Calculated properties

## Al3CaSr2 in P4/mmm
r²SCAN results
density: 2.823 g/cm³
mean distance to the nearest neighbour: 3.300 Å
lattice constant a: 3.827 Å
lattice constant c: 11.90 Å
mean distance from the Al site to its first shell of neighbours: 3.512 Å

## GaInN4Sc2 in Pm
SevenNet-l3i5 (machine-learned potential) results
formation energy: -0.9 eV/atom

## LuSb2O4Cl in P4/mmm, +0.8% biaxial strain in the (100) plane
PBEsol results
static dielectric constant: 37

## Ca2LaNbO6 in R3
r²SCAN results
hole mass (harmonic mean over directions): 3.073 m_e

## Au3BaSi in R3m
PBEsol results
density of states within about 0.2 eV of the Fermi level: 0.308 states/eV per atom

## SnTa2 in I4/mmm
HSE12s results
calculated band gap: 0.0 eV

## As2CdIn2P2Si in Fmm2
PBEsol results
bulk modulus: 67 GPa

## In2S3Sb2Se3 in R3m, -1% biaxial strain in the (0001) plane
r²SCAN results
calculated band gap: 1.1 eV

## BrCa2ClH2O2 in P3m1
SevenNet-0 (machine-learned potential) results
shear modulus (Hill average): 15.97 GPa
Young's modulus (Hill average): 41.90 GPa
elastic constant C11: 71.33 GPa
elastic constant C12: 29.09 GPa
elastic constant C13: 25.82 GPa
elastic constant C33: 42.85 GPa

## AuPd4 in Immm, +0.5% biaxial strain in the (010) plane
PET-OMAD-S (machine-learned potential) results
volume: 15 Å³/atom

## Au4BiIn2Sb2Sn3 in I-42m
PBEsol results
remark: without LO-TO splitting
highest zone-center phonon frequency: 141 cm-1

## wurtzite ZnTe in P63mc, +2% biaxial strain in the (11-20) plane
HSE06 results
volume: 30 Å³/atom
experiment: unstrained ZnTe (P63mc): volume = 27.59 Å³/atom (diffraction)

## AsSbZn in P3m1
PBEsol results
elastic Debye temperature: 262.9 K

## BaCCsFO3 in P-6m2
PBEsol results
remark: without LO-TO splitting
highest zone-center phonon frequency: 1405 cm-1

## K2O2Zn in Ibam
r²SCAN results
volume: 17 Å³/atom

## Li3Se2Te2V in Cmm2, on the lattice of Li3NbSe2Te2
MACE-MPA-0 (machine-learned potential) results
lowest optical phonon at the zone centre (negative if imaginary): 44.20 cm⁻¹